Simulation summary

[SevenNet-l3i5 (machine-learned potential)] barium orthostannate (space group Fddd): bulk modulus = 63 GPa
[DFT-PBEsol] As2Bi2TiZr3 (space group P3m1): formation energy = -0.83 eV/atom
[DFT-r2SCAN] Ge3O8Si (space group Pmmm): lattice constant a = 2.820 Å, lattice constant b = 6.143 Å, lattice constant c = 6.180 Å, density = 5.799 g/cm³, mean distance to the nearest neighbour = 1.842 Å
[BEEF-vdW] Ni8AgAu (space group P2/m): density of states within about 0.4 eV of the Fermi level = 1.411 states/eV per atom, spin polarisation near the Fermi level = -69.35 %, largest spin moment on one atom = 0.693 μB, energy of mixing from Ni4Ag and Ni4Au in the R-3m structure = -6.477 meV/atom
[DFT-PBEsol] PbSn3Te4 (space group Cmmm): bulk modulus = 46 GPa
[DFT-r2SCAN] MgNa2Sb2Zn (space group P-4m2): highest zone-centre vibration of the computed cell = 254.3 cm⁻¹
[DFT-r2SCAN] Br4LiNaRb2 (space group P4mm) (remark: doubtful: the cell and its end members may not have kept one structure): energy of mixing from RbLiBr2 and RbNaBr2 in the P4/nmm structure = 4.143 meV/atom
[DFT-HSE06] AsSiTi6 (space group Pm-3): formation energy = -0.48 eV/atom
[DFT-HSE06] Pb2HfOS3 (space group Immm): density = 7.532 g/cm³, mean distance to the nearest neighbour = 2.494 Å, lattice constant a = 4.001 Å, lattice constant b = 4.951 Å, lattice constant c = 15.69 Å, mean distance from the Pb site to its 9 nearest neighbours = 3.185 Å
[r2SCAN+D3(BJ)] Bi2OS2 (space group P4/nmm), under biaxial strain of +3% in the (001) plane: theoretical band gap = 1.10 eV; vs experiment: unstrained Bi2OS2 (tetragonal layered, CeOBiS2 type, P4/nmm): band gap = 0.99 eV (powder, diffuse reflectance)
[DFT-HSE06] Sr2Ni2In5Sn (space group C2): density of states within about 0.4 eV of the Fermi level = 0.397 states/eV per atom
[rVV10] Hf3Pt2SSe9 (space group P3m1), uniaxially strained by +1% along [1-100], zero transverse strain (remark: without LO-TO splitting): highest zone-center phonon frequency = 282 cm-1
[DFT-PBEsol] HgMgSe2 (space group I-42d): formation energy = -0.70 eV/atom
[TPSS] AlB2-type HfB2 (space group P6/mmm), -1.5% uniaxial strain along [11-20]: volume = 9.7 Å³/atom; vs experiment: unstrained HfB2 (P6/mmm): volume = 9.90 Å³/atom (diffraction)
[DFT-r2SCAN] CuZn2GaS4 (space group I-4): formation energy = -0.86 eV/atom
[DFT-r2SCAN] TaPtRhZn (space group I-4m2): formation energy = -0.67 eV/atom
[rVV10] MoS2Se2W (space group Cm): volume = 19.9 Å³/atom
[HISS] PbRh10Sn (space group C2/m): volume = 14.5 Å³/atom
[DFT-PBEsol] LiAg3TiSe4 (space group P-43m): formation energy = -0.60 eV/atom
[DFT (LDA)] AlSc3 (space group I4/mmm): density of states within about 0.2 eV of the Fermi level = 1.319 states/eV per atom, mean Fermi velocity = 2.072 10⁵ m/s
[DFT (LDA)] AlRu (space group P4/mmm): density of states within about 0.4 eV of the Fermi level = 0.729 states/eV per atom
[DFT-PBEsol] Fe5Pt (space group Cmmm): longitudinal speed of sound in a polycrystal = 5.492 km/s, transverse speed of sound in a polycrystal = 2.889 km/s, elastic Debye temperature = 419.4 K
[rev-vdW-DF2] RbCu3OSe (space group P3m1): mean electron effective mass = 0.52 m_e
[DFT-r2SCAN] Au4Mg2S7Se (space group P1): volume = 19.8 Å³/atom